DFT results

r2SCAN+SOC gives Nb2Ta2HfC5 (P-1, No. 2) (C2/m order) (remark: doubtful: it includes the strain energy of another functional's geometry) an energy relative to the Cm ordering of 0.132 meV/atom.

PBEsol+U gives AlNiF5 (C2/m, No. 12) (-0.8% biaxial strain in the (001) plane) a mean atomic volume of 11.3 Å³ per atom.

DFT-r2SCAN predicts that 4H diamond (C) has a B_0 of 451 GPa. As measured, C (diamond, Fd-3m) has a bulk modulus of 442 GPa (ultrasonic measurement).

DFT-r2SCAN gives a two-dimensional structure of TiNiCdTe4 (remark: doubtful) a work function Φ of 4.86 eV.

PET-MAD-S 1.6 (machine-learned potential) predicts that VTi (Pm-3m, No. 221) (remark: without LO-TO splitting) has a maximum zone-center phonon frequency (no LO-TO splitting) of 259 cm^-1.

DFT-PBEsol gives TaHfN2 (Amm2, No. 38) (+2% uniaxial strain along [001]) a mean atomic volume of 11.0 Å³ per atom.

LAK gives La2MgO4 (I4/mmm, No. 139) (+1.6% biaxial strain in the (001) plane) a ΔE vs. the undeformed cell of 4.509 meV/atom and a ⟨σ_∥⟩ (tension positive) of 3.566 GPa.

DFT-PBE predicts that SiC (Cm, No. 8) has a mean atomic volume of 10.6 Å³ per atom. When SiC (R3m) is measured, the volume is 10.33 Å³/atom (diffraction).

DFT-HSE06 predicts that Ti2Y2O5S2 (I4/mmm, No. 139) (at 4 GPa) has a calculated E_g^dir of 1.952 eV. As measured, Ti2Y2O5S2 (Ruddlesden-Popper type layered perovskite, tetragonal, I4/mmm) at ambient pressure has a band gap of 1.9 eV (powder, UV-vis diffuse reflectance spectroscopy).

EAM (force field) predicts that NiPdPtFe (Pmmm, No. 47) (-3.6% biaxial strain in the (010) plane) has a ΔE vs. the undeformed cell of 21.65 meV/atom and a ⟨σ_∥⟩ (tension positive) of -7.999 GPa.

DFT-PBEsol gives a two-dimensional structure of CdSeMoO6 an effective mass of electrons of 2.03 mₑ.

DFT-PBE gives hexagonal SnFe (remark: not the ground state) a mean atomic volume of 18.0 Å³ per atom. Experiment gives it a volume of 18.15 Å³/atom (diffraction).

DFT-PBE gives GeSi2O6 (C2, No. 5) (+1% biaxial strain in the (010) plane) a length of lattice vector a of 8.891 angstrom, a lattice constant b of 4.984 angstrom, a c lattice constant of 5.641 angstrom, a ρ of 2.986 g/cm^3, a mean nearest-neighbor separation of 1.656 angstrom and a minimum first-shell coordination distance d_min of O of 1.638 angstrom.

DFT-r2SCAN gives Li2CdVF7 (Imma) a total magnetic moment per atom of 0.18 μ_B/atom.

DFT-PBEsol predicts that ordered MgSn0.5Ge0.5O3 (R3, No. 146) has a static dielectric constant ε_0 of 10.8.

MACE-MPA-0 (machine-learned potential) predicts that Li2TaOsO6 (R3) has a lowest optical-branch frequency at the BZ center (negative for an imaginary mode) of 144.3 cm^-1.

DFT-r2SCAN gives a sheet of SnMgO2 (-3% uniaxial strain along a shortest lattice vector) (remark: doubtful) a conduction band minimum below the vacuum level of 0.87 eV.

DFT-PBEsol predicts that Sn6Cu5Au (P-3m1, No. 164) has a B_0 of 95 GPa.

r2SCAN+rVV10 predicts that NbSeTe (R3m, No. 160) has a density of states at the Fermi level of 0.875 states/eV per atom and an average electron speed at the Fermi level of 2.883 10⁵ m/s.

DFT-r2SCAN gives GeSnO2 (P4mm) a calculated E_g^dir of 2.220 eV.

DFT-PBE gives RuO2 (P4_2/mnm, No. 136) (at 3 GPa) a density of electronic states g(E) within roughly 0.2 eV on either side of the Fermi level of 0.579 states/eV per atom.

DFT-PBE gives RbAgIn2Br8 (P-1) (at 4 GPa) a mean atomic volume of 28.8 Å³ per atom.

DFT-PBE predicts that MoTiSi4 (Amm2, No. 38) (+3% biaxial strain in the (001) plane, other dimensions held) has a mean nearest-neighbor separation of 2.558 angstrom, a minimum first-shell coordination distance d_min of Mo of 2.658 angstrom and a distance from molybdenum to the furthest atom in its first coordination sphere of 2.967 angstrom.

MACE-MPA-0+D3(BJ) (machine-learned potential) predicts that Bi2Mg2Ca (P-3m1, No. 164) has a Hill-averaged shear modulus G_H of 22.82 GPa, a modulus of elasticity (Hill average) of 57.51 GPa, a C11 of 69.14 GPa, a C12 of 27.44 GPa, a C13 of 24.54 GPa and a C33 of 68.15 GPa.